Simulation summary

Q: What does DFT-PBE give for GdCrS3 in Pnma?
A: The V/N is 19.3 Å^3/atom.

Q: What does DFT-r2SCAN give for Mo2RuB2 in P4/mbm?
A: The V/N is 11.1 Å^3/atom.

Task: estimate the r2SCAN+rVV10 result for YOCl in R-3m.
Answer: V/N 19.2 Å^3/atom
Measurements on YOCl (P4/nmm) find a volume of 16.75 Å³/atom (diffraction).

Task: estimate the r2SCAN+rVV10 result for PbZrF8 in I-4m2.
Answer: V/N 12.4 Å^3/atom